Computed values

DFT (PBEsol) predicts that CeAlSi (I41md) has a calculated bandgap of 0.0 eV.

DFT (PBEsol) predicts that ZrTiN(100) surface (Pmn21) (6.3 Å film) (remark: doubtful: it includes the strain energy of another functional's geometry) has a γ_surf of 2.5 J/m2.

PBE+D3 gives Cd_In× in CdInAlO4 (Imma) (28-atom cell) a total spin moment per cell of 1 μB and a largest on-site spin moment of 0.102 μB.

DFT (PBEsol) gives TiMg(110) surface (Pm-3m) (9.4 Å film) a mean distance to the closest neighbouring atom of 2.753 Å, a vertical distance between the film's topmost and bottommost nuclei of 8.694 Å and a min. internuclear distance of 2.631 Å.

DFT (PBEsol) gives a neutral Si vacancy (site 4 of 4) in Ti8Si5Ge3 (P2/m) (32-atom cell, from the pure elements) a formation energy of 2.4 eV.

PET-MAD-S 1.6 (machine-learned potential) predicts that Hf2NbTa2C5 (Imm2) has a Debye temperature derived from elastic moduli of 519.3 K.

DFT (r2SCAN) gives the (010) surface of Ba3P4 (Fdd2) (18.3 Å film) an EA of 2.2 eV.

LDA+SOC predicts that SiGe2 (C2221) has a calculated bandgap of 0.7 eV.

DFT (PBE) gives HgZnSe2 (P63mc) an a-axis lattice constant of 4.221 Å, a length of lattice vector c of 13.99 Å, a calculated density of 6.522 g cm⁻³, a mean distance to the closest neighbouring atom of 2.545 Å and a min. internuclear distance of 2.479 Å.

r2SCAN+D3(BJ) predicts that Sb_S (site 1 of 2) in In2SeS (R3m) (1 in 8) has a ΔE_sub of 2.4 eV.

DFT (LDA) predicts that Cd2AsCl(11-20) surface (P3m1) (9.0 Å film) has an EA of 4.8 eV.

PW91 predicts that Au2Cu3Al5 (C2/m) has a calculated bandgap of 0.0 eV.

DFT (PBEsol) predicts that P_Pd× in NaPdPSe4 (Fmmm) (28-atom cell, from the pure elements) has a formation energy of 1.6 eV.

DFT (r2SCAN) predicts that ZnO (F-43m) has a calculated bandgap of 1.1 eV. Experimentally, it has a band gap of 3.27 eV (zinc blende).

DFT (PBEsol) predicts that Na2MnN2(11-20) surface (P-3m1) (4.5 Å film) has a γ_surf of 0.2 J/m2.

MACE-MPA-0+D3(BJ) (machine-learned potential) predicts that Sb_Se in Mo2S3Se (P-3m1) (1 in 6) has a ΔE_sub of 1.5 eV.

AM05 gives Hf substituting for Y in YInGa2N4 (I-4) (1 in 4) a calculated max. energy gap near E_F of 1.314 eV and a calculated highest occupied to lowest unoccupied eigenvalue gap of 0.000 eV.

DFT (r2SCAN) gives Fe_Co (next to 6 Co and 6 Ni) in Co3Ni4Cu3 (P3m1) (16.7% Fe) a DOS within ~0.4 eV of E_F of 0.730 states/eV per atom, a spin polarisation in the vicinity of the Fermi level of -57.07 %, a total spin moment per cell of 16.71 μB and a largest on-site spin moment of 2.834 μB.

DFT (PBEsol) predicts that Zr2CN(11-20) surface (R-3m) (6.5 Å film) has an E_vac − E_F of 3.2 eV.

HSEsol predicts that a nanosheet of Bi2Te3 (R-3m) (2 layers) has an EA of 4.5 eV. Experimentally, Bi2Te3 (R-3m) has an electron affinity of 5.2 eV.

DFT (r2SCAN) predicts that Pb2SnSe2Te (C2/m) has a calculated highest occupied to lowest unoccupied eigenvalue gap of 0.060 eV.

DFT (PBE) gives Ge_P in InAlPSb (P3m1) (1 in 9) an a-axis lattice constant of 4.232 Å, a length of lattice vector c of 7.208 Å, an average distance from the impurity site to the 4 nearest atoms of 2.563 Å and a volume change per atom of 0.023 %.

RPBE predicts that Ta2Si (I4/mcm) (remark: doubtful: it includes the strain energy of another functional's geometry) has a formation enthalpy of -0.5 eV atom⁻¹. In the lab, it shows a formation enthalpy of -125.6 kJ/mol (298 K).

DFT (PBE) gives Ge substituting for Al (site 1 of 3) in Al2O3 (R-3) (25% Ge) (remark: doubtful: the moment doesn't fit the electron count, so bands are partly filled on this k-mesh) a total spin moment per cell of 0.861 μB and a largest on-site spin moment of 0.287 μB.

DFT (PBE) gives a sheet of 2H-WSSe (P63mc) (2 layers) (remark: doubtful) an ionization potential (IP) of 4.3 eV.

r2SCANh predicts that a neutral N vacancy (site 6 of 8) in Ge5SiN8 (Pm) (28-atom cell) has a calculated highest occupied to lowest unoccupied eigenvalue gap of 0.000 eV.

DFT (LDA) predicts that the (010) surface of CoNiGeSi (Pmc21) (17.5 Å film) has a DOS within ~0.2 eV of E_F of 0.362 states/eV per atom.

DFT (PBE) gives FeB-type TiSi(100) surface (6.5 Å film) a mean distance to the closest neighbouring atom of 2.448 Å, a vertical distance between the film's topmost and bottommost nuclei of 4.846 Å and a min. internuclear distance of 2.380 Å.

DFT (PBEsol) gives SnO2(010) surface (Pbca) (14.5 Å film) a γ_surf of 1.4 J/m2.

r2SCAN+SOC gives v_Se× (site 5 of 5) in Zn6SSe5 (P3m1) (36-atom cell, from the pure elements) (remark: doubtful: it includes the strain energy of another functional's geometry) a formation energy of 3.8 eV.

DFT (LDA) predicts that Sb_Te (3-fold site) in GeBi2Te4 (R-3m) (1 in 16) has a calculated max. energy gap near E_F of 0.399 eV and a calculated highest occupied to lowest unoccupied eigenvalue gap of 0.000 eV. In experiments on undoped GeBi2Te4 (R-3m), the band gap is 0.2 eV.

DFT (PBEsol) gives Bi substituting for Hf in Hf2CN (P-3m1) (1 in 18) a DOS within ~0.4 eV of E_F of 0.306 states/eV per atom.